Computed values

hybrid DFT (HSE06) gives InGaSSe (P6̄m2) a calculated VBM–CBM gap of 1.62 eV.
In experiments on PbO (tetragonal, P4/nmm), the band gap is 1.9 eV (indirect). HSE06@PBE gives lead(II) oxide (Pmn2₁) a calculated VBM–CBM gap of 2.60 eV.
GLLB-SC predicts that AlB₇N₈ (Cm) (at 1 gigapascals) has a calculated VBM–CBM gap of 3.79 eV.
LAK gives KInHf2Se6 (Amm2) (at 4 GPa) a calculated VBM–CBM gap of 0.00 eV.
DFT (PBEsol) predicts that Cd₂PbSnS₄ (cadmium lead tin sulfide) (Cmmm) (fixed Hg₂PbSnS₄ cell) has a calculated VBM–CBM gap of 0.00 eV.
DFT (PBEsol) gives Cd4S3Se (P3m1) (at 3 GPa) a calculated VBM–CBM gap of 0.77 eV.
DFT-LDA predicts that Cu₂InAlO₄ (copper indium aluminum oxide) (P3̄m1) has a calculated VBM–CBM gap of 0.84 eV.
DFT (PBE) gives GaAl₂AsSb₂ (P3m1) a calculated VBM–CBM gap of 0.33 eV.
GLLB-SC gives an atomically thin sheet of PtSSe (under an in-plane biaxial strain of +4.8%) a calculated VBM–CBM gap of 1.86 eV.
vdW-DF gives In2GaAlAs4 (Pm) (+2% biaxial strain in the (001) plane) a calculated VBM–CBM gap of 0.00 eV.
DFT (PBEsol) predicts that KLaZr₂O₆ (potassium lanthanum zirconium oxide) (Amm2) has a calculated VBM–CBM gap of 3.12 eV.
In the lab, CdS (cubic, F-43m) at ambient pressure shows a band gap of 2.5 eV (direct). HSE06@PBE gives cubic cadmium sulfide (F4̄3m) (at 8 gigapascals) a calculated VBM–CBM gap of 2.27 eV.
DFT (r2SCAN) predicts that HfW₂Ge₃Si₃ (I4mm) has a calculated VBM–CBM gap of 0.00 eV.
RPBE gives GaAl₂ intermetallic (C2/c) (at 4 gigapascals) a calculated VBM–CBM gap of 0.00 eV.
r2SCAN+rVV10 predicts that Co₂Au₃In₃ intermetallic (P3m1) (uniaxial strain ε = -3% along [0001]) has a calculated VBM–CBM gap of 0.00 eV.
DFT (PBEsol) gives TaNb2SbO10 (P4mm) a calculated VBM–CBM gap of 1.05 eV.
DFT (PBE) predicts that WNbAl₁₀ intermetallic (P312) has a calculated VBM–CBM gap of 0.00 eV.
TPSS gives SnGeO₄ (Cmmm) (uniaxial strain ε = +0.5% along [100]) a calculated VBM–CBM gap of 0.76 eV.
DFT-LDA gives cadmium metaarsenate (P3̄1m) (+0.75% equibiaxial strain in (0001)) a calculated VBM–CBM gap of 1.75 eV.
PBE0@PBE predicts that MgZn7O8 (Pm) (+1.6% biaxial strain in the (010) plane) has a calculated VBM–CBM gap of 3.36 eV.
Experimentally, WMoS2Se2 (alloy, P63/mmc) has an optical gap of 1.74 eV (nanostructure, UV-Vis absorbance). hybrid DFT (HSE06) gives WMoS₂Se₂ (P3m1) a calculated VBM–CBM gap of 1.20 eV.
PBE0 gives GeBi2S4 (I-4m2) (remark: doubtful: the step to a band edge, which was taken from another method's bands, may not hold here) a calculated VBM–CBM gap of 0.00 eV.
DFT (PBE) predicts that AgInBi intermetallic (Imm2) (uniaxial strain ε = -1% along [010]) has a calculated VBM–CBM gap of 0.00 eV.
DFT (PBEsol) predicts that Co₃Cu₃Sn₂ intermetallic (Pmm2) (under uniaxial strain of +2.4% in the [100] direction, other dimensions fixed) has a calculated VBM–CBM gap of 0.00 eV.
DFT-LDA gives Ga₆N₃P₂As (P3m1) (-1.2% equibiaxial strain in (0001)) a calculated VBM–CBM gap of 0.00 eV.
r2SCAN+rVV10 predicts that AgIn₄ intermetallic (I4/mmm) (fixed CuIn₄ cell) has a calculated VBM–CBM gap of 0.00 eV.
HSE03 gives SnGeSi₆ (Pm) (remark: doubtful: the step to a band edge, which was taken from another method's bands, may not hold here) a calculated VBM–CBM gap of 0.64 eV.
hybrid DFT (HSE06) predicts that YScN₂ (yttrium scandium nitride) (P4/mmm) (uniaxial strain ε = -4.5% along [100]) (remark: doubtful: the step to a band edge, which was taken from another method's bands, may not hold here) has a calculated VBM–CBM gap of 0.68 eV.
DFT-LDA predicts that In₂AlAs₃ (indium aluminum arsenide) (I4̄m2) (under uniaxial strain of -3% in the [110] direction, other dimensions fixed) has a calculated VBM–CBM gap of 0.16 eV.
DFT (PBE) gives TiPtSiGe (Pmn21) (+3% uniaxial strain along [100]) a calculated VBM–CBM gap of 0.00 eV.
DFT-LDA predicts that GaAlNP (Pmm2) (-1% equibiaxial strain in (010)) has a calculated VBM–CBM gap of 0.00 eV.
HSE06@PBE gives CaMgNH (I-4m2) (on the lattice of CaMgNF) a calculated VBM–CBM gap of 2.63 eV.